DFT results

CdZn3O4 in P-4m2, -0.5% uniaxial strain along [001]
functional: hybrid DFT (HSE06)
computed band gap: 1.8 eV
experiment: CdZn3O4 (alloy, P63mc): band gap = 2.46 eV (film, near-band-edge luminescence)

InGa2AlO6 (indium gallium aluminum oxide) in #148, +1.5% biaxial strain in the (0001) plane
functional: hybrid DFT (HSE06)
computed band gap: 4.1 eV